Computed values

| Formula | Symmetry | Case | Functional | Remark | Result | expt. |
|---|---|---|---|---|---|---|
| monoclinic Sb₂Se₃ | C2/m, monoclinic | - | PET-OMat-S+D3(BJ) (machine-learned potential) | - | volume 26 Å³/atom | Sb2Se3 (Pnma): volume 27.09 Å³/atom (diffraction) |
| Cs2TiSb2 | Ibam | neutral Cs interstitial, 30-atom cell, from the pure elements | DFT-HSE06 | doubtful: it includes the strain energy of another functional's geometry | ΔEf 0.1 eV | - |
| orthorhombic PbZnPt₃Sb | Amm2, orthorhombic | - | SevenNet-l3i5 (machine-learned potential) | - | speed of sound (shear waves, polycrystal) 1.296 km s⁻¹; Debye temperature derived from elastic moduli 159.0 K | - |
| tetragonal Zn₂CuTa | P4mm, tetragonal | - | DFT-PBEsol | - | Debye temperature derived from elastic moduli 333.4 K | - |
| tetragonal In₃Ni(1 0 0) surface | P4₂/mnm, tetragonal | d_slab = 16.9 Å | DFT-r2SCAN | - | surface energy per unit area 0.7 J/m2 | - |
| Sc5Ag4Zn | P4/mmm | (101) surface, 13.2 Å film | SOGGA | - | mean density of states in a window of roughly ±0.2 eV centred on EF 1.068 states/eV per atom | - |
| WNiIrCo | Ama2 | - | DFT-r2SCAN | doubtful: the cells may be in different spin or electronic states, so their differences needn't come from the stated change | ΔE_mix vs. Ama2 WIr₂Co and Ama2 WNi₂Co -9.819 meV/atom | - |
| ZrIr6Al5 | Cmmm | (010) surface, 6.3 Å film | DFT-r2SCAN | - | mean density of states in a window of roughly ±0.2 eV centred on EF 0.717 states/eV per atom | - |
| orthorhombic MoCrAs₂(0 1 0) surface | Pmc2₁, orthorhombic | d_slab = 12.5 Å | HSEsol | - | WF 3.2 eV | - |
| MoReSe4 | Pmmn | sheet, 1 layer | HSE06+D3(BJ) | - | WF 4.5 eV | - |
| orthorhombic GaAuSe₂(0 1 0) surface | Pna2₁, orthorhombic | d_slab = 4.3 Å | DFT-PBEsol | - | surface energy per unit area 0.0 J/m2 | - |
| trigonal Ga₂Rh₂Ge(101̄0) surface | P3̄m1, trigonal | d_slab = 10.7 Å | DFT-PBEsol | - | WF 4.6 eV | - |
| Mn | P63/mmc | (0001) surface, 9.9 Å film | DFT-HSE06 | - | WF 5.3 eV | Mn (I-43m): work function 3.83 eV (average of many determinations) |
| tetragonal Al₄Zn₃Sr₂Si | P4̄m2, tetragonal | neutral Al self-interstitial (Alᵢ), periodic cell with 30 atoms | DFT-HSE06 | - | mean density of states in a window of roughly ±0.4 eV centred on EF 0.263 states/eV per atom | - |
| trigonal K₂SiH₆ | - | neutral vacancy on the Si sublattice (VSi), periodic cell with 54 atoms | DFT-HSE06 | - | computed width of the largest electronic gap close to EF 2.614 eV; computed gap between the highest occupied and lowest unoccupied levels 2.614 eV | - |
| tetragonal Pd₂Si(1 0 0) surface | P4/nmm, tetragonal | d_slab = 9.3 Å | DFT-PBEsol | - | mean density of states in a window of roughly ±0.2 eV centred on EF 0.283 states/eV per atom | - |
| tetragonal Ga₂Co(1 0 0) surface | I4/mmm, tetragonal | d_slab = 4.0 Å | DFT-HSE06 | - | WF 4.5 eV | - |
| orthorhombic InSc₂YN₄ | Cmmm, orthorhombic | neutral In-on-Sc antisite (InSc), periodic cell with 32 atoms | DFT-r2SCAN | - | average displacement of first-nearest-neighbor atoms away from the defect site 0.057 Å; max. displacement of host atoms 0.062 Å | - |
| orthorhombic Ga₂InAs₂Sb(1 0 0) surface | Imm2, orthorhombic | d_slab = 4.2 Å | DFT-HSE06 | - | computed smallest valence-to-conduction band gap at the same k-point 1.993 eV | - |
| triclinic Pd₈Pt₃Mg₂ | P1̄, triclinic | neutral vacancy on the Mg sublattice (VMg), periodic cell with 26 atoms | DFT-HSE06 | - | mean density of states in a window of roughly ±0.4 eV centred on EF 0.849 states/eV per atom | - |
| cubic V₃Ti | Fm3̄m, cubic | neutral vacancy on the Ti sublattice (v_Ti), periodic cell with 32 atoms | DFT-HSE06 | - | mean density of states in a window of roughly ±0.4 eV centred on EF 1.175 states/eV per atom | - |
| Nb5W4Mo | P4/mmm | (110) surface, 6.8 Å film | DFT-PBEsol | - | computed energy gap 0.0 eV | - |
| rhombohedral SnMgF₆ | R3̄, rhombohedral | - | DFT-HSE06 | - | unit-cell edge length a 5.443 Å; lattice parameter c 13.68 Å; mass density 3.647 g/cc; mean nearest-neighbor separation 1.968 Å; smallest interatomic separation 1.965 Å | a = 5.31, c = 13.58 Å (LiSbF6 type) |
| monoclinic SnSi₃C₂Ge₂ | C2, monoclinic | neutral vacancy on the Ge sublattice (VGe), periodic cell with 32 atoms | r²SCAN+D3(BJ)+SOC | - | computed gap between the highest occupied and lowest unoccupied levels 0.123 eV | - |
| Zr₂CS MAX phase(112̄0) surface | - | d_slab = 5.1 Å | DFT-r2SCAN | - | mean density of states in a window of roughly ±0.2 eV centred on EF 0.455 states/eV per atom | - |
| ZrTi4Co | P4/mmm | W substituting for Zr, 1 in 4 | MACE-MPA-0 (machine-learned potential) | - | substitution energy E_sub 0.7 eV | - |
| triclinic Sn₃Au₈Ca₃ | P1̄, triclinic | neutral vacancy on the Au sublattice (VAu) (10-fold site), periodic cell with 28 atoms | r²SCAN+SOC | - | mean density of states in a window of roughly ±0.4 eV centred on EF 0.367 states/eV per atom | - |
| orthorhombic Al₂TiLa₃O₉ | Cmmm, orthorhombic | neutral vacancy on the O sublattice (VO) (site 3 of 4), periodic cell with 30 atoms | DFT-HSE06 | - | net spin magnetization integrated over the cell 2 μB; maximum spin magnetic moment on a single atom 0.790 μB | - |
| monoclinic CdPb₃SSe₃(0 1 0) surface | Cm, monoclinic | d_slab = 6.3 Å | HISS | - | E_vac − E_VBM 5.2 eV | - |
| tetragonal Ag₂KPSe₄(1 0 0) surface | I4̄2m, tetragonal | d_slab = 3.4 Å | DFT-PBEsol | - | E_vac − E_CBM 3.4 eV | - |
| TiWMo2Co12 | P-6m2 | - | optB88-vdW | - | mean density of states in a window of roughly ±0.4 eV centred on EF 0.957 states/eV per atom | - |
| Y3IrPd2Al3 | P-62m | (10-10) surface, 6.0 Å film | DFT-r2SCAN | - | WF 2.9 eV | - |